Calculated properties

| Formula | Space group | Case | Method | Remark | Result | experiment |
|---|---|---|---|---|---|---|
| ordered In₀.₇₅Ga₀.₂₅N | Pm | +2% equibiaxial strain in (001), other strain components zero | PBEsol+D3(BJ) | - | E_strain 10.84 meV/atom; average in-plane stress (tensile positive) 5.756 GPa | - |
| LiSbSe₂ | Pmmm | - | HSEsol | doubtful: it includes the strain energy of another functional's geometry | relative energy vs. I41/amd ordering 53.15 meV/atom | - |
| NaCrO2 | C2/m | at 4 GPa | GGA-PBEsol | - | maximum spin magnetic moment on a single atom 2.659 μ_B | - |
| H₂Mg₂SiO₅ | Imm2 | - | MACE-MPA-0+D3(BJ) (machine-learned potential) | - | average volume per atom 11.7 Å³/atom | - |
| ordered Ga₀.₂₅Al₀.₇₅N | Pm | +2% equibiaxial strain in (010), other strain components zero | LDA | - | theoretical bandgap 3.30 eV | Ga0.25Al0.75N (alloy, wurtzite, P63mc): band gap 5.25 eV (film, 300 K, deep-UV photoluminescence) |
| GeBiInTe₄ | - | nanosheet, uniaxial Δa/a0 = -1.2%, with a the shortest lattice vector | PW91 | doubtful: the gap is so narrow that the bands may be crossed or inverted | theoretical Eg^dir 0.702 eV | - |
| Sn2Mo3Ge5 | I-4m2 | - | PET-OMat-S (machine-learned potential) | - | average volume per atom 24.3 Å³/atom | - |
| NaBaZrBiO6 | P4/nmm | - | MACE-MPA-0 (machine-learned potential) | - | average volume per atom 15.1 Å³/atom | - |
| ordered Ge₀.₇Si₀.₃ | R3m | - | GGA-PBE | - | heat of formation 0.02 eV/atom | - |
| cubic barium stannate | - | - | GGA-PBE | - | VRH Poisson's ratio 0.227; polycrystalline P-wave velocity 6.048 km s⁻¹; vt (polycrystal) 3.595 km s⁻¹; Debye characteristic temperature from elastic data 483.8 K | Poisson's ratio 0.221 (polycrystal, 95% dense, ultrasonic pulse-echo), longitudinal speed of sound 6373 m/s (cubic, ceramic, ultrasonic pulse-echo), transverse speed of sound 3.814 km/s (polycrystal, 95% dense, ultrasonic pulse-echo), Debye temperature 522 K (ceramic, from elastic constants, 95% dense, ultrasonic pulse-echo) |
| Ge₂SnN₄ | P2₁/m | - | MACE-MPA-0 (machine-learned potential) | - | K0 159 GPa | - |
| MnCdCl4 | - | sheet, on the lattice of MgCdCl4 | HSE | - | E_vac − E_VBM 7.82 eV | - |
| Ga8Se7S | P3m1 | -1.2% biaxial strain in the (0001) plane | PBE+D3 | - | mh* (harmonic average over directions) 0.274 m₀ | - |
| phosphorus trioxide (P₂O₃) | P3̄m1 | under 3 GPa pressure | PET-MAD-S 1.6 (machine-learned potential) | doubtful: it relaxed to a cell whose proportions differ from the given one's by over 8% | average volume per atom 11.4 Å³/atom | P2O3 (P21/m) at ambient pressure: volume 16.60 Å³/atom (diffraction) |
| In₃SbS₂Se₄ | Cm | uniaxial [100] strain of +0.5% | PBE+D3(BJ) | - | average volume per atom 25.2 Å³/atom | - |
| Fe₂BiLaO₆ | R32 | ferromagnetic configuration | LAK | - | N(E) within ~0.2 eV of EF 0.219 states/eV per atom; spin polarisation near the Fermi level -14.51 %; maximum spin magnetic moment on a single atom 4.100 μ_B | - |